{"compound": "Eu2PaO4Cl", "space_group": "P4/mmm", "method": "HSE06", "calculated band gap [eV]": 1.45}
{"compound": "monoclinic BaSe₂", "space_group": "C2/c", "method": "HSE06", "calculated band gap [eV]": 1.64}
{"compound": "orthorhombic HfNAt", "space_group": "Pmmn", "method": "r2SCAN+D4", "calculated band gap [eV]": 1.47}
{"compound": "rhombohedral Ba₂HgTeO₆", "space_group": "R-3", "method": "HSE06", "calculated band gap [eV]": 1.70}
{"compound": "trigonal CuGaI₂", "space_group": "P3m1", "method": "HSE06+D3", "calculated band gap [eV]": 2.18}
{"compound": "cubic PoO₂", "space_group": "Fm-3m", "method": "HSE06", "calculated band gap [eV]": 2.59}
{"compound": "SrPd2Ge2", "space_group": "I4/mmm", "method": "r2SCAN+rVV10", "calculated band gap [eV]": 0.00, "experimental value": "band gap 0 eV (a metal, no gap)"}
{"compound": "CoAuO2", "space_group": "P63/mmc", "method": "HSE06", "calculated band gap [eV]": 1.46}